How well do first-principles methods describe Ba2US6 (P42/nmc)?

Volume: calculated: r2SCAN+rVV10 25.92 Å³/atom; DFT (r2SCAN) 26.43 Å³/atom; DFT-PBE 26.24 Å³/atom | expt.: 25.62 Å³/atom (100 K, diffraction)